Computed values

According to rSCAN, Rb₂ZnGeSe₄ (I4̄2m) has a volume of 28 Å³ per atom.
According to DFT-r2SCAN, Hf₂CAs (R3m) has a volume of 16 Å³ per atom.
According to r²SCAN+SOC, In₄NAs₂P (P3m1) has a volume of 24 Å³ per atom.
At the MS1 level, NaIrTe₂ (P6₃/mmc) (biaxial ε_∥ = -1.5%, (0001) plane) shows a volume of 25 Å³ per atom.
At the DFT-PBEsol level, Ba4MgSe5 (R-3m) shows a volume of 32 Å³ per atom.
Experiment gives Nb3Au (Pm-3n) a volume of 17.73 Å³/atom (diffraction). At the r²SCAN+rVV10 level, A15 Nb₃Au shows a volume of 18 Å³ per atom.
At the HISS+SOC level, BaZrCu (P4/nmm) shows a volume of 28 Å³ per atom.
According to PET-OMat-S (machine-learned potential), ordered Sc₀.₅Ga₀.₂₅Al₀.₂₅N (I4̄) has a volume of 13 Å³ per atom.
At the DFT-PBEsol level, NaLiSe (P42/mmc) shows a volume of 22 Å³ per atom.
Measurements on Li3Tl (Fm-3m) at ambient pressure find a volume of 18.55 Å³/atom (diffraction). According to DFT-PBEsol, Li₃Tl (Fm3̄m) (pressure: 3 GPa) has a volume of 16 Å³ per atom.
In the lab, Pt3Ag (Pm-3m) shows a volume of 14.83 Å³/atom (diffraction). According to vdW-DF2, Pt₃Ag (C2/m) has a volume of 18 Å³ per atom.
According to r²SCAN+D3(BJ), BeSe (P4₂/mnm) has a volume of 18 Å³ per atom.
According to DFT-PBEsol, BeCdZnS3 (Cm) has a volume of 19 Å³ per atom.
According to DFT-HSE06, ordered Ga₀.₂₅Al₀.₇₅P₀.₇₅Sb₀.₂₅ (Cm) (pressure: 1 GPa) has a volume of 22 Å³ per atom.
According to DFT-PBEsol, Ba₃HfTiSnO₉ (P3m1) has a volume of 14 Å³ per atom.
At the DFT-HSE06 level, Sc₆CuAuIn₄ (I4/mmm) (biaxial ε_∥ = -1.5%, (001) plane) shows a volume of 21 Å³ per atom.
According to HISS, Zr3CuAu2Ga3Sn3 (P-1) (-1% biaxial strain in the (010) plane) has a volume of 18 Å³ per atom.
According to r²SCAN+D3(BJ), Bi₃SbS₄Br₄ (P1) (biaxial ε_∥ = -1.2%, (100) plane) has a volume of 28 Å³ per atom.
According to DFT-PBEsol, SrCaI4 (Cmmm) has a volume of 44 Å³ per atom.
As measured, TiB (Pnma) has a volume of 10.67 Å³/atom (diffraction). According to r²SCAN+SOC, TiB (P2₁/m) has a volume of 11 Å³ per atom.
At the rVV10 level, YbOCl (R3̄m) (pressure: 2 GPa) shows a volume of 18 Å³ per atom.
According to DFT-PBEsol, CaPdO₃ (R3̄) has a volume of 12 Å³ per atom.
According to DFT-PBEsol, CsRbCdMg₂O₄ (Cm) has a volume of 17 Å³ per atom.
According to DFT (LDA), Ru₇Ir (Fmm2) has a volume of 13 Å³ per atom.